DFT results

According to SevenNet-l3i5+D3(BJ) (machine-learned potential), WMoS2Se2 (P-6m2) (at 6 GPa) has a volume of 17.1 Å³ per atom. At the DFT-PBE level, Hf2Hg (I4/mmm) shows a volume of 21.9 Å³ per atom. According to DFT-PBEsol, CaF2-type NiSi2 has a volume of 13.1 Å³ per atom. In the lab, it shows a volume of 13.17 Å³/atom (diffraction). At the vdW-DF2 level, PtMoSe4 (P2/m) shows a volume of 25.1 Å³ per atom.